{"formula": "SbBP2", "sg": "R3m", "case": "at 4.5 GPa", "xc": "PET-OMAD-S (machine-learned potential)", "atomic volume [Å³/atom]": 16.4}
{"formula": "TaZrSi2", "sg": "R-3m, #166", "xc": "MACE-MPA-0 (machine-learned potential)", "atomic volume [Å³/atom]": 17.9}
{"formula": "MgHgF3", "sg": "Pm-3m", "xc": "AM05+U", "atomic volume [Å³/atom]": 12.9}
{"formula": "α-GeSe", "sg": "Pnma, #62", "xc": "DFT (LDA)", "atomic volume [Å³/atom]": 21.9, "experimental value": "volume 22.57 Å³/atom (diffraction)"}
{"formula": "ZrPtSe4", "sg": "P-3m1, #164", "xc": "PBE+D3(BJ)", "atomic volume [Å³/atom]": 22.2}
{"formula": "rock-salt SnTe", "sg": "Fm-3m, #225", "case": "ε_[110] = +0.8%, uniaxial", "xc": "PET-MAD-S 1.6 (machine-learned potential)", "atomic volume [Å³/atom]": 32.7, "experimental value": "unstrained SnTe (Fm-3m): volume 31.11 Å³/atom (diffraction)"}
{"formula": "baddeleyite (ZrO2)", "xc": "PET-OMat-S (machine-learned potential)", "atomic volume [Å³/atom]": 12.0, "experimental value": "volume 11.72 Å³/atom (diffraction)"}
{"formula": "Ca2HfZrO6", "sg": "Fm-3m, #225", "xc": "DFT (r2SCAN)", "atomic volume [Å³/atom]": 13.8}